Relaxed structures from a DFT study of Rh on Be's site in BeO (P63mc)

They can include metastable forms and reference structures, such as a clean host or a free molecule. Learned potentials proposed many of the starting structures, and made any amorphous part.

A periodic cell (Be51O52Rh, charge +1, atomic moments summing to 1.9 μB), relaxed in r2SCAN with forces of up to 0.22 eV/Å left:
104
Lattice="6.7271 6.991 0 -2.6908 9.3213 0 4.0363 2.3303 8.741" pbc="T T T"
Be 1.404 3.976 0.02
Be 5.307 6.118 0.022
Be 0.011 6.206 0
Be 2.691 6.229 0.001
Be -1.294 8.449 0.019
Be 1.33 8.538 0
Be 3.923 8.549 0.019
Be 0.118 10.861 0.022
Be 2.725 10.881 0.004
Be 5.336 10.984 0.02
Be 1.333 13.173 0.004
Be 4.013 13.232 0.004
O 1.353 3.888 1.657
O 4.031 3.875 1.666
O 0.001 6.21 1.651
O 2.695 6.218 1.658
O 5.368 6.207 1.657
O -1.345 8.536 1.65
O 1.339 8.546 1.651
O 4.027 8.549 1.65
O 6.725 8.543 1.731
O 0.009 10.872 1.657
O 2.701 10.879 1.657
O 5.381 10.886 1.651
O 4.027 13.212 1.657
Be 2.689 3.101 2.189
Be 1.345 5.449 2.191
Be 4.024 5.432 2.189
Be 0.006 7.76 2.193
Be 2.68 7.77 2.192
Be 5.345 7.752 2.208
Be -1.316 10.075 2.207
Be 1.359 10.091 2.19
Be 4.04 10.101 2.192
Be 6.725 10.136 2.206
Be 2.694 12.426 2.184
Be 5.381 12.441 2.192
Be 4.034 14.759 2.19
O 1.344 5.44 3.83
O -0.001 7.766 3.836
O 2.688 7.77 3.833
O 5.376 7.765 3.836
O 8.075 7.763 3.837
O 1.346 10.094 3.829
O 4.039 10.097 3.833
O 6.725 10.104 3.836
O 5.381 12.43 3.833
O 4.037 14.76 3.829
O 2.698 3.11 3.862
O 4.034 5.423 3.863
O 2.68 12.433 3.862
Be 4.035 3.881 4.28
Be 1.33 3.897 4.365
Be 2.674 6.226 4.362
Be 5.397 6.219 4.365
Be 1.341 8.543 4.369
Be 4.032 8.544 4.372
Be 6.727 8.547 4.368
Be 0.002 10.856 4.365
Be 2.69 10.855 4.361
Be 5.374 10.88 4.372
Be 4.051 13.213 4.361
Be 6.727 13.208 4.369
Be 5.383 15.528 4.372
O 2.676 6.237 5.999
O 5.403 6.229 6
O 4.038 8.537 6.018
O 9.405 8.521 6.001
O 1.336 8.553 6.018
O 6.732 8.552 6.015
O 2.692 10.849 5.999
O 5.37 10.879 6.019
O 8.048 10.887 6.001
O 4.062 13.208 5.998
O 6.738 13.21 6.018
O 5.377 15.524 6.019
O 4.034 3.883 6.299
Be 4.038 5.578 6.517
Be 9.293 10.029 6.516
Be 1.337 10.098 6.547
Be 2.812 12.357 6.515
Be 8.075 12.437 6.548
Be 4.04 14.751 6.548
Be 8.054 7.74 6.552
Be 2.674 7.796 6.553
Be 5.396 7.787 6.553
Be 4.044 10.076 6.554
Be 6.7 10.102 6.552
Be 5.413 12.429 6.553
Be 6.726 14.759 6.553
O 4.04 5.812 8.142
O 9.089 9.91 8.142
O 3.014 12.243 8.142
O 6.71 5.407 8.211
O 8.031 7.699 8.209
O 2.651 7.836 8.207
O 5.415 7.811 8.205
O 4.057 10.047 8.203
O 6.67 10.103 8.203
O 5.461 12.428 8.208
O 8.108 12.426 8.208
O 6.726 14.759 8.212
O 8.055 17.122 8.209
Rh 4.038 3.884 8.489

A periodic cell (Be51O52Rh, charge +3), relaxed in r2SCAN with forces of up to 0.35 eV/Å left:
104
Lattice="6.7271 6.991 0 -2.6908 9.3213 0 4.0363 2.3303 8.741" pbc="T T T"
Be 0.009 6.205 0.013
Be 2.691 6.231 0.011
Be 1.327 8.537 0.013
Be 2.701 10.888 0.008
Be 1.354 13.187 0.008
Be 4.018 13.207 0.006
Be 1.47 3.991 0.066
Be 5.338 6.056 0.065
Be -1.314 8.379 0.068
Be 3.876 8.594 0.068
Be 0.159 10.915 0.065
Be 5.269 10.994 0.066
O 0 6.214 1.65
O 1.341 8.545 1.649
O 2.7 10.872 1.649
O 4.036 13.211 1.649
O 1.349 3.887 1.658
O 4.033 3.878 1.674
O 2.691 6.22 1.653
O 5.376 6.211 1.657
O -1.345 8.538 1.655
O 4.03 8.547 1.655
O 6.726 8.547 1.703
O 0.005 10.871 1.657
O 5.379 10.883 1.655
Be 2.678 3.095 2.187
Be 1.341 5.461 2.201
Be 4.018 5.451 2.176
Be 5.325 7.743 2.232
Be 0.015 7.757 2.21
Be 2.67 7.769 2.207
Be -1.295 10.059 2.232
Be 1.366 10.082 2.202
Be 4.033 10.102 2.216
Be 6.72 10.164 2.232
Be 2.715 12.415 2.165
Be 5.386 12.449 2.207
Be 4.04 14.75 2.211
O 1.342 5.442 3.831
O 4.035 5.433 3.849
O 0.001 7.768 3.841
O 2.69 7.767 3.837
O 5.38 7.766 3.836
O 8.073 7.765 3.838
O 1.346 10.094 3.832
O 4.035 10.097 3.839
O 6.725 10.101 3.837
O 2.688 12.43 3.848
O 5.383 12.43 3.837
O 4.039 14.758 3.834
O 2.694 3.109 3.851
Be 4.039 3.883 4.057
Be 1.325 3.905 4.356
Be 2.666 6.229 4.355
Be 5.406 6.22 4.357
Be 1.343 8.54 4.373
Be 4.03 8.546 4.375
Be 6.727 8.547 4.374
Be 0.006 10.848 4.357
Be 2.689 10.849 4.353
Be 5.371 10.881 4.374
Be 4.059 13.215 4.353
Be 6.725 13.212 4.374
Be 5.387 15.525 4.376
O 2.68 6.228 6.005
O 5.398 6.223 6.003
O 4.038 8.538 6.022
O 6.73 8.55 6.019
O 9.409 8.528 6.003
O 1.341 8.551 6.027
O 2.688 10.86 6.004
O 5.373 10.875 6.022
O 8.053 10.885 6.002
O 4.052 13.21 6.004
O 6.733 13.207 6.028
O 5.379 15.53 6.027
Be 2.581 3.047 6.42
O 4.031 3.884 6.376
Be 4.038 5.559 6.423
Be 2.793 12.37 6.425
Be 8.055 7.747 6.538
Be 2.68 7.792 6.54
Be 5.39 7.788 6.537
Be 1.34 10.088 6.534
Be 4.045 10.08 6.538
Be 6.702 10.098 6.538
Be 5.407 12.424 6.538
Be 8.066 12.439 6.535
Be 4.049 14.76 6.535
Be 6.728 14.759 6.546
O 6.717 5.42 8.22
O 4.044 5.678 8.162
O 8.05 7.742 8.211
O 2.678 7.798 8.208
O 5.391 7.782 8.205
O 9.203 9.974 8.159
O 4.04 10.08 8.204
O 6.702 10.095 8.204
O 2.891 12.317 8.164
O 5.411 12.423 8.208
O 8.1 12.419 8.217
O 6.726 14.758 8.215
O 8.062 17.115 8.216
Rh 4.027 3.889 8.478

A periodic cell (Be51O52Rh, charge -1, atomic moments summing to 1.9 μB), relaxed in r2SCAN with forces of up to 0.10 eV/Å left:
104
Lattice="6.7271 6.991 0 -2.6908 9.3213 0 4.0363 2.3303 8.741" pbc="T T T"
Be 2.726 10.876 0
Be 3.999 13.245 0.001
O 1.338 8.541 1.648
O 1.342 3.886 1.652
O 4.024 3.871 1.655
O -0.002 6.202 1.651
O 2.696 6.219 1.655
O 5.368 6.212 1.66
O -1.343 8.531 1.655
O 4.032 8.547 1.655
O 0.002 10.861 1.653
O 2.699 10.876 1.656
O 5.376 10.889 1.658
O 4.018 13.214 1.659
O 6.721 8.541 1.99
Be 2.677 3.094 2.183
Be 1.345 5.437 2.178
Be 4.031 5.431 2.187
Be -0.003 7.759 2.181
Be 2.69 7.773 2.179
Be 5.373 7.767 2.229
Be -1.35 10.085 2.229
Be 1.347 10.091 2.178
Be 4.047 10.094 2.184
Be 6.718 10.1 2.23
Be 2.683 12.428 2.189
Be 5.374 12.433 2.184
Be 4.029 14.77 2.181
O 2.685 3.102 3.841
O 1.341 5.442 3.82
O 4.029 5.426 3.841
O -0.001 7.759 3.833
O 2.682 7.774 3.827
O 1.348 10.09 3.819
O 4.043 10.092 3.833
O 2.685 12.426 3.84
O 5.377 12.432 3.832
O 4.036 14.763 3.827
O 8.099 7.742 3.885
O 5.345 7.752 3.887
O 6.72 10.136 3.887
Be 1.338 3.897 4.376
Be 4.03 3.879 4.39
Be 2.677 6.222 4.351
Be 5.381 6.212 4.373
Be 1.338 8.542 4.366
Be 4.026 8.539 4.388
Be 6.726 8.546 4.357
Be 0.005 10.861 4.374
Be 2.691 10.857 4.353
Be 5.374 10.883 4.388
Be 4.039 13.212 4.356
Be 6.725 13.203 4.367
Be 5.384 15.526 4.385
O 2.658 6.24 5.973
O 5.409 6.223 5.995
O 1.329 8.546 6.011
O 4.03 8.533 6.03
O 9.419 8.523 5.997
O 6.735 8.555 6.021
O 2.687 10.83 5.974
O 5.364 10.879 6.032
O 8.057 10.898 6
O 4.062 13.211 5.982
O 6.728 13.208 6.012
O 5.378 15.521 6.028
O 4.041 3.886 6.057
Be 4.026 5.538 6.532
Be 1.338 10.099 6.548
Be 9.363 10.068 6.547
Be 2.766 12.368 6.527
Be 8.077 12.436 6.547
Be 2.671 7.781 6.567
Be 5.397 7.777 6.561
Be 8.069 7.757 6.56
Be 4.033 10.079 6.573
Be 6.722 10.106 6.562
Be 5.394 12.429 6.563
Be 4.029 14.745 6.55
Be 6.721 14.756 6.557
O 3.999 5.93 8.066
O 9.113 9.92 8.1
O 3.08 12.154 8.063
O 6.702 5.402 8.201
O 8.042 7.697 8.21
O 5.443 7.826 8.208
O 2.615 7.861 8.211
O 4.071 10.008 8.212
O 6.682 10.115 8.207
O 5.477 12.43 8.209
O 8.093 12.444 8.196
O 6.715 14.758 8.209
O 8.053 17.105 8.197
Rh 4.129 3.947 8.631
Be 5.383 6.291 8.727
Be 4.044 8.516 8.731
Be 9.378 8.526 8.736
Be 6.748 8.57 8.733
Be 2.731 10.809 8.734
Be 5.37 10.862 8.729
Be 8.048 10.87 8.731
Be 4.102 13.148 8.729
Be 9.39 13.292 8.739
Be 5.355 15.505 8.739

A periodic cell (Be51O52Rh, charge -3), relaxed in r2SCAN with forces of up to 0.21 eV/Å left:
104
Lattice="6.7271 6.991 0 -2.6908 9.3213 0 4.0363 2.3303 8.741" pbc="T T T"
Be 1.314 3.781 0.007
Be 5.427 6.282 0.006
Be -1.467 8.689 0.045
Be 2.705 10.859 0.002
Be -0.207 10.902 0.056
Rh 0.286 1.387 0.157
O 1.357 3.885 1.694
O 4.041 3.875 1.66
O 0.017 6.18 1.665
O 2.701 6.209 1.661
O 5.366 6.203 1.688
O -1.305 8.439 1.731
O 1.35 8.524 1.666
O 4.014 8.534 1.657
O 0.108 10.879 1.733
O 2.73 10.866 1.665
O 5.384 10.893 1.656
O 4.026 13.203 1.658
Be -1.393 10.116 1.959
Be 2.695 3.082 2.204
Be 1.358 5.423 2.18
Be 4.04 5.425 2.182
Be 0.015 7.737 2.198
Be 2.687 7.762 2.179
O 6.606 8.609 2.155
Be 1.373 10.077 2.188
Be 4.068 10.082 2.179
Be 2.692 12.417 2.178
Be 5.385 12.43 2.174
Be 4.045 14.768 2.194
Be 5.341 7.76 2.252
Be 6.715 10.128 2.252
O 1.349 5.447 3.834
O 4.025 5.42 3.838
O 2.686 7.765 3.839
O 1.361 10.065 3.832
O 4.058 10.081 3.831
O 2.691 12.417 3.825
O 5.382 12.433 3.824
O 4.03 14.765 3.832
O 2.684 3.104 3.853
O 0.014 7.744 3.859
O 5.31 7.724 3.933
O 8.099 7.742 3.911
O 6.721 10.178 3.933
Be 6.734 8.538 4.298
Be 2.694 10.835 4.337
Be 4.053 13.223 4.336
Be 1.34 3.902 4.396
Be 4.021 3.874 4.374
Be 2.684 6.215 4.366
Be 5.375 6.2 4.394
Be 1.343 8.529 4.38
Be 4.026 8.531 4.416
Be -0.01 10.844 4.362
Be 5.375 10.889 4.412
Be 6.727 13.199 4.384
Be 5.391 15.55 4.371
O 2.675 10.806 5.926
O 4.081 13.24 5.924
O 4.032 3.882 5.993
O 2.663 6.227 5.981
O 5.408 6.204 6.006
O 1.337 8.527 6.019
O 4.025 8.532 6.05
O 9.428 8.523 5.996
O 6.727 8.551 6.031
O 5.348 10.885 6.043
O 8.053 10.903 6.006
O 6.725 13.202 6.024
O 5.395 15.527 6.028
Be 2.741 12.393 6.419
Be 1.341 10.094 6.544
Be 4.047 14.748 6.55
Be 2.66 3.088 6.561
Be 4.036 5.465 6.559
Be 2.685 7.762 6.582
Be 5.396 7.757 6.587
Be 8.075 7.771 6.569
Be 4.01 10.1 6.616
Be 6.713 10.097 6.572
Be 5.36 12.433 6.611
Be 8.073 12.428 6.562
Be 6.722 14.751 6.566
O 3.131 12.169 7.836
O 3.994 5.786 8.058
O 9.096 9.953 8.065
O 6.754 5.436 8.178
O 8.053 7.71 8.215
O 2.642 7.819 8.217
O 5.42 7.78 8.222
O 4.064 10.017 8.229
O 6.666 10.097 8.213
O 5.483 12.415 8.224
O 8.09 12.433 8.203
O 6.732 14.75 8.214
O 8.049 17.065 8.175
Be 4.054 8.526 8.735
Be 6.736 8.538 8.723
Be 5.346 10.873 8.728
Be 8.048 10.856 8.719
Be 9.425 13.226 8.726
Be 5.371 15.518 8.731
Be 8.061 15.561 8.736

A periodic cell (Be51O52Rh, charge -2, atomic moments summing to 1 μB), relaxed in r2SCAN with forces of up to 0.15 eV/Å left:
104
Lattice="6.7271 6.991 0 -2.6908 9.3213 0 4.0363 2.3303 8.741" pbc="T T T"
Be 1.325 3.776 0.009
Be -0.131 10.899 0.02
Be 2.702 10.866 0.001
Be 5.343 10.935 0.001
Be 4.008 13.236 0.002
O 1.354 3.89 1.693
O 4.037 3.875 1.663
O 0.001 6.193 1.662
O 2.699 6.215 1.661
O 5.374 6.215 1.667
O -1.336 8.521 1.661
O 1.338 8.535 1.656
O 4.027 8.542 1.659
O 0.03 10.868 1.698
O 2.707 10.874 1.665
O 5.375 10.887 1.666
O 4.025 13.213 1.664
O 6.696 8.559 2.038
Be 2.686 3.095 2.2
Be 1.351 5.43 2.181
Be 4.038 5.431 2.186
Be 0 7.755 2.182
Be 2.689 7.768 2.177
Be 5.37 7.77 2.23
Be -1.363 10.11 2.183
Be 1.35 10.089 2.177
Be 4.051 10.088 2.186
Be 6.724 10.102 2.235
Be 2.687 12.425 2.191
Be 5.379 12.428 2.187
Be 4.034 14.774 2.182
O 1.342 5.443 3.831
O 4.03 5.424 3.843
O 0.001 7.754 3.837
O 2.684 7.769 3.832
O 1.353 10.079 3.825
O 4.048 10.084 3.837
O 2.69 12.419 3.841
O 5.378 12.43 3.836
O 4.037 14.762 3.829
O 2.689 3.101 3.855
O 5.339 7.741 3.901
O 8.102 7.741 3.89
O 6.719 10.143 3.908
Be 1.337 3.896 4.388
Be 4.03 3.875 4.394
Be 2.679 6.216 4.36
Be 5.379 6.206 4.386
Be 1.341 8.535 4.37
Be 4.029 8.53 4.4
Be 6.728 8.541 4.353
Be 2.693 10.844 4.35
Be 0.004 10.855 4.377
Be 5.376 10.88 4.403
Be 4.043 13.213 4.361
Be 6.725 13.2 4.376
Be 5.388 15.533 4.382
O 4.039 3.875 6.038
O 2.656 6.229 5.976
O 5.406 6.207 6.005
O 1.334 8.534 6.013
O 4.031 8.52 6.039
O 6.733 8.545 6.029
O 9.425 8.518 6
O 2.685 10.81 5.957
O 5.357 10.874 6.042
O 8.051 10.898 6.005
O 4.062 13.213 5.974
O 6.723 13.204 6.018
O 5.392 15.524 6.019
Be 1.34 10.091 6.546
Be 2.759 12.361 6.511
Be 4.024 5.498 6.557
Be 2.676 7.765 6.576
Be 5.398 7.752 6.59
Be 8.075 7.76 6.569
Be 4.03 10.07 6.588
Be 6.719 10.098 6.576
Be 9.372 10.071 6.571
Be 5.378 12.429 6.6
Be 8.071 12.43 6.558
Be 4.046 14.748 6.554
Be 6.724 14.751 6.562
O 3.118 12.083 7.996
O 3.957 5.888 8.069
O 9.086 9.922 8.084
O 6.785 5.444 8.172
O 8.058 7.704 8.213
O 2.619 7.844 8.217
O 5.438 7.778 8.221
O 4.074 9.974 8.223
O 6.666 10.102 8.215
O 5.469 12.429 8.221
O 8.078 12.436 8.202
O 6.734 14.755 8.212
O 8.055 17.088 8.193
Rh 4.28 3.933 8.692
Be 4.063 8.481 8.735
Be 6.736 8.542 8.73
Be 9.395 8.562 8.73
Be 2.723 10.8 8.728
Be 5.359 10.875 8.727
Be 8.05 10.857 8.725
Be 5.381 15.516 8.737

A periodic cell (Be51O52Rh, atomic moments summing to 2.8 μB), relaxed in r2SCAN with forces of up to 0.15 eV/Å left:
104
Lattice="6.7271 6.991 0 -2.6908 9.3213 0 4.0363 2.3303 8.741" pbc="T T T"
Be 2.726 10.879 0
Be 1.328 13.174 -0.001
Be 4.016 13.235 -0.001
O -0.001 6.213 1.646
O 1.34 8.546 1.646
O 4.038 8.544 1.647
O -1.345 8.55 1.645
O 5.389 10.881 1.647
O 1.341 3.882 1.651
O 4.029 3.874 1.654
O 2.694 6.217 1.651
O 5.37 6.219 1.652
O -0.002 10.866 1.651
O 2.702 10.877 1.652
O 4.028 13.215 1.651
O 6.725 8.546 1.988
Be 2.685 3.1 2.189
Be 1.345 5.443 2.179
Be 4.029 5.429 2.189
Be 0.001 7.765 2.183
Be 2.686 7.771 2.182
Be 1.353 10.094 2.18
Be 4.047 10.097 2.183
Be 2.688 12.43 2.188
Be 5.38 12.437 2.182
Be 4.033 14.769 2.18
Be 5.353 7.756 2.261
Be -1.324 10.082 2.261
Be 6.725 10.128 2.261
O 2.688 3.104 3.845
O 1.344 5.444 3.82
O 4.032 5.428 3.843
O 0 7.764 3.831
O 2.685 7.775 3.826
O 1.35 10.094 3.82
O 4.044 10.095 3.829
O 2.687 12.43 3.841
O 5.381 12.433 3.826
O 4.038 14.766 3.822
O 8.099 7.745 3.888
O 5.348 7.753 3.888
O 6.722 10.136 3.889
Be 4.045 13.215 4.35
Be 1.34 3.902 4.374
Be 4.032 3.88 4.38
Be 2.68 6.224 4.351
Be 5.386 6.21 4.374
Be 1.341 8.544 4.364
Be 4.024 8.544 4.387
Be 6.727 8.547 4.37
Be 0.01 10.861 4.374
Be 2.694 10.862 4.35
Be 5.373 10.888 4.386
Be 6.728 13.206 4.364
Be 5.386 15.523 4.386
O 2.673 6.236 5.983
O 5.407 6.221 5.998
O 1.336 8.549 6.013
O 4.032 8.54 6.027
O 9.418 8.522 5.998
O 6.733 8.553 6.022
O 2.69 10.846 5.983
O 5.365 10.883 6.027
O 8.055 10.896 5.999
O 4.062 13.213 5.981
O 6.734 13.209 6.013
O 5.381 15.52 6.026
O 4.036 3.884 6.076
Be 2.621 3.069 6.51
Be 4.036 5.519 6.504
Be 1.341 10.1 6.542
Be 2.762 12.386 6.497
Be 8.079 12.437 6.542
Be 4.037 14.748 6.546
Be 2.677 7.784 6.552
Be 5.393 7.778 6.552
Be 8.064 7.751 6.551
Be 4.035 10.086 6.557
Be 6.713 10.105 6.551
Be 5.399 12.433 6.552
Be 6.727 14.757 6.554
O 4.035 5.793 8.087
O 9.108 9.921 8.092
O 3.002 12.248 8.081
O 6.711 5.408 8.203
O 8.034 7.7 8.206
O 2.649 7.833 8.204
O 5.415 7.81 8.204
O 4.056 10.047 8.204
O 6.672 10.105 8.203
O 5.46 12.431 8.206
O 8.103 12.43 8.2
O 6.727 14.759 8.208
O 8.058 17.116 8.201
Rh 4.039 3.883 8.709
Be 5.408 6.287 8.732
Be 4.045 8.536 8.733
Be 9.348 8.484 8.734
Be 6.729 8.558 8.734
Be 2.741 10.814 8.73
Be 5.369 10.87 8.733
Be 7.994 10.864 8.73
Be 4.121 13.176 8.734
Be 9.399 13.294 8.732

A periodic cell (Be51O52Rh, charge +2, atomic moments summing to 0.9 μB), relaxed in r2SCAN with forces of up to 0.49 eV/Å left:
104
Lattice="6.7271 6.991 0 -2.6908 9.3213 0 4.0363 2.3303 8.741" pbc="T T T"
Be 1.458 4.002 0.043
Be 5.32 6.058 0.046
Be 0.014 6.225 0.007
Be 2.694 6.229 0.005
Be -1.33 8.433 0.044
Be 1.323 8.543 0.01
Be 3.898 8.536 0.042
Be 0.11 10.899 0.042
Be 2.715 10.875 0.007
Be 5.338 11.005 0.042
Be 1.35 13.167 0.006
Be 4.025 13.212 0.006
O 4.032 8.541 1.648
O 2.706 10.87 1.648
O 5.388 10.885 1.648
O 1.361 3.893 1.659
O 4.037 3.871 1.67
O 0.003 6.217 1.652
O 2.699 6.219 1.655
O 5.373 6.2 1.66
O -1.35 8.54 1.653
O 1.341 8.546 1.652
O 6.713 8.554 1.715
O 0.005 10.874 1.656
O 4.035 13.207 1.654
Be 2.687 3.099 2.189
Be 4.024 5.437 2.183
Be 1.348 5.457 2.196
Be 5.339 7.742 2.22
Be 0.008 7.763 2.199
Be 2.677 7.767 2.199
Be -1.314 10.072 2.209
Be 1.361 10.087 2.192
Be 4.041 10.098 2.2
Be 6.73 10.152 2.22
Be 2.707 12.418 2.174
Be 5.388 12.447 2.199
Be 4.037 14.751 2.201
O 1.346 5.442 3.833
O 0.001 7.766 3.837
O 2.692 7.77 3.835
O 5.38 7.767 3.834
O 8.07 7.763 3.829
O 1.348 10.094 3.827
O 4.037 10.1 3.833
O 6.727 10.103 3.837
O 5.383 12.432 3.836
O 4.042 14.755 3.831
O 2.697 3.108 3.857
O 4.036 5.429 3.857
O 2.683 12.431 3.856
Be 4.034 3.884 4.167
Be 1.33 3.9 4.36
Be 2.674 6.23 4.359
Be 5.408 6.221 4.358
Be 1.343 8.541 4.369
Be 4.034 8.548 4.372
Be 6.729 8.547 4.371
Be 0.002 10.846 4.354
Be 2.688 10.855 4.359
Be 5.374 10.881 4.372
Be 4.053 13.213 4.362
Be 6.728 13.209 4.373
Be 5.386 15.526 4.373
O 2.686 6.237 6.005
O 5.411 6.235 5.994
O 1.342 8.549 6.019
O 4.04 8.545 6.02
O 9.407 8.511 5.991
O 6.737 8.553 6.016
O 2.683 10.867 6.009
O 5.37 10.879 6.019
O 8.051 10.88 6.003
O 4.045 13.206 6.011
O 6.741 13.201 6.029
O 5.384 15.519 6.022
O 4.005 3.899 6.338
Be 4.054 5.585 6.469
Be 8.056 7.734 6.546
Be 2.682 7.798 6.544
Be 5.399 7.797 6.545
Be 9.291 10.011 6.467
Be 1.336 10.087 6.542
Be 4.04 10.089 6.545
Be 6.699 10.101 6.544
Be 2.772 12.381 6.48
Be 5.405 12.426 6.547
Be 8.083 12.43 6.538
Be 4.048 14.758 6.544
Be 6.734 14.753 6.55
O 4.11 5.779 8.149
O 9.133 9.863 8.145
O 6.724 5.42 8.215
O 8.035 7.697 8.211
O 2.677 7.822 8.203
O 5.41 7.821 8.204
O 4.033 10.093 8.202
O 6.678 10.103 8.202
O 2.866 12.332 8.178
O 5.418 12.427 8.209
O 8.151 12.393 8.216
O 6.738 14.744 8.214
O 8.057 17.101 8.212
Rh 3.948 3.922 8.471

A periodic cell (Be51O52Rh, charge -3), relaxed in r2SCAN with forces of up to 0.20 eV/Å left:
104
Lattice="6.7271 6.991 0 -2.6908 9.3213 0 4.0363 2.3303 8.741" pbc="T T T"
Be 5.488 6.302 0.022
Be 4.188 8.509 0.004
Rh -0.237 1.318 0.129
Be -1.612 8.726 0.054
O 1.363 3.86 1.636
O 0.003 6.164 1.634
O 2.693 6.173 1.641
O 1.327 8.496 1.641
O 0.032 10.814 1.636
O 2.717 10.836 1.637
O 1.339 13.128 1.643
O 4.041 13.159 1.64
O 5.339 6.074 1.716
O -1.346 8.488 1.687
O 3.955 8.517 1.699
O 5.392 10.845 1.657
Be 5.443 7.754 1.939
Be 1.355 5.405 2.143
Be -0.007 7.719 2.147
O 6.851 8.578 2.124
Be 1.37 10.042 2.145
Be 2.684 3.042 2.155
Be 4.019 5.371 2.179
Be 2.679 7.724 2.173
Be -1.31 10.047 2.231
Be 4.057 10.04 2.18
Be 6.749 10.095 2.23
Be 2.698 12.381 2.159
Be 5.388 12.386 2.159
Be 4.023 14.719 2.19
O 2.691 3.05 3.808
O 1.353 5.415 3.792
O 4.025 5.38 3.832
O 0.016 7.712 3.822
O 2.689 7.721 3.831
O 1.383 10.038 3.79
O 4.06 10.06 3.832
O 2.705 12.381 3.807
O 5.39 12.4 3.815
O 4.052 14.716 3.83
O 5.364 7.712 3.897
O 8.145 7.672 3.896
O 6.723 10.14 3.896
Be 4.046 3.838 4.349
Be 1.339 3.872 4.342
Be 2.695 6.176 4.349
Be 5.39 6.193 4.348
Be 6.734 8.503 4.29
Be 0.032 10.795 4.341
Be 2.712 10.815 4.345
Be 4.053 13.176 4.344
Be 1.359 8.49 4.353
Be 4.062 8.486 4.364
Be 5.386 10.851 4.395
Be 6.738 13.165 4.351
Be 5.404 15.48 4.385
O 8.06 10.891 5.927
O 6.773 17.77 5.924
O 4.062 3.842 5.967
O 2.69 6.184 5.968
O 5.429 6.175 5.981
O 1.356 8.486 5.992
O 4.045 8.496 6.019
O 6.762 8.522 6.005
O 2.698 10.802 5.957
O 5.377 10.851 6.025
O 4.08 13.181 5.952
O 6.741 13.171 5.994
O 5.405 15.477 6.021
Be 2.665 3.035 6.415
Be 4.061 5.427 6.54
Be 5.418 7.736 6.543
Be 1.361 10.048 6.528
Be 2.746 12.363 6.517
Be 8.095 12.391 6.529
Be 4.051 14.711 6.538
Be 6.742 14.714 6.55
Be 2.709 7.722 6.559
Be 8.1 7.739 6.572
Be 4.037 10.056 6.598
Be 6.755 10.069 6.574
Be 5.396 12.39 6.56
O 8.992 9.802 7.833
O 3.06 12.239 8.006
O 4.071 5.722 8.056
O 8.058 17.002 8.149
O 6.739 5.37 8.183
O 8.034 7.64 8.2
O 2.667 7.765 8.194
O 5.432 7.758 8.19
O 4.086 9.992 8.187
O 6.676 10.072 8.205
O 5.48 12.399 8.196
O 8.099 12.41 8.16
O 6.74 14.705 8.194
Be 5.389 6.189 8.696
Be 4.05 8.513 8.696
Be 6.758 8.523 8.7
Be 5.362 10.811 8.703
Be 4.077 13.137 8.7
Be 9.463 13.136 8.716
Be 6.779 13.15 8.717
Be 5.378 15.481 8.719
Be 8.08 15.507 8.716

A periodic cell (Be51O52Rh, charge -3), relaxed in r2SCAN with forces of up to 0.19 eV/Å left:
104
Lattice="6.7271 6.991 0 -2.6908 9.3213 0 4.0363 2.3303 8.741" pbc="T T T"
Be 1.35 3.722 0
Be -1.295 8.431 0.012
Be -0.152 10.951 0.01
Be 5.309 10.971 0.019
O 2.697 6.225 1.649
O 1.354 3.899 1.686
O 4.047 3.889 1.66
O 0 6.191 1.661
O 5.378 6.225 1.653
O -1.344 8.514 1.673
O 1.335 8.539 1.652
O 4.025 8.549 1.657
O 0.019 10.868 1.685
O 2.698 10.876 1.653
O 5.355 10.893 1.678
O 4.026 13.22 1.661
O 6.692 8.532 2.006
Be 2.672 3.094 2.17
Be 1.352 5.429 2.174
Be 4.039 5.45 2.171
Be -0.001 7.754 2.181
Be 2.688 7.772 2.175
Be 5.374 7.774 2.223
Be -1.372 10.108 2.182
Be 1.341 10.097 2.169
Be 4.037 10.092 2.193
Be 6.721 10.078 2.191
Be 2.693 12.424 2.18
Be 5.376 12.431 2.194
Be 4.026 14.775 2.189
O 2.651 3.085 3.794
O 1.338 5.444 3.826
O 4.025 5.44 3.802
O -0.001 7.755 3.833
O 2.677 7.77 3.83
O 1.347 10.087 3.822
O 4.032 10.088 3.844
O 2.694 12.416 3.805
O 5.372 12.434 3.841
O 4.027 14.76 3.832
O 5.327 7.742 3.897
O 8.093 7.736 3.878
O 6.704 10.137 3.889
Be 4.001 3.866 4.297
Be 6.717 8.54 4.337
Be 1.327 3.889 4.371
Be 2.684 6.207 4.381
Be 5.362 6.202 4.397
Be 1.34 8.542 4.373
Be 4.02 8.531 4.404
Be -0.006 10.86 4.366
Be 2.681 10.869 4.386
Be 5.367 10.879 4.398
Be 4.021 13.207 4.381
Be 6.724 13.201 4.379
Be 5.381 15.531 4.383
O 3.941 3.833 5.827
O 2.651 6.22 5.983
O 5.411 6.207 6.005
O 1.333 8.54 6.008
O 4.025 8.523 6.035
O 6.73 8.548 6.016
O 9.412 8.516 5.989
O 2.671 10.832 5.985
O 5.349 10.875 6.035
O 8.028 10.896 5.993
O 4.052 13.22 5.99
O 6.717 13.211 6.013
O 5.396 15.531 6.009
Be 2.666 3.104 6.541
Be 1.345 10.113 6.544
Be 8.082 12.433 6.547
Be 2.682 7.745 6.575
Be 5.391 7.744 6.587
Be 8.075 7.766 6.557
Be 4.005 10.09 6.586
Be 6.713 10.101 6.565
Be 5.36 12.432 6.595
Be 4.035 14.746 6.578
Be 6.725 14.759 6.555
Be 4.116 5.341 6.662
Be 2.644 12.541 6.656
O 3.923 5.998 8.124
O 9.144 9.966 8.087
O 3.129 12.045 8.111
O 6.887 5.5 8.176
O 8.084 7.744 8.206
O 5.463 7.801 8.204
O 2.605 7.88 8.216
O 4.091 9.962 8.221
O 6.686 10.114 8.208
O 5.485 12.427 8.202
O 8.076 12.447 8.201
O 6.758 14.769 8.207
O 8.054 17.107 8.199
Rh 4.385 4.08 8.502
Be 4.078 8.465 8.721
Be 6.744 8.555 8.716
Be 9.409 8.593 8.716
Be 5.362 10.884 8.715
Be 8.07 10.87 8.713
Be 6.735 13.203 8.728
Be 5.429 15.557 8.738
Be 8.047 15.589 8.739
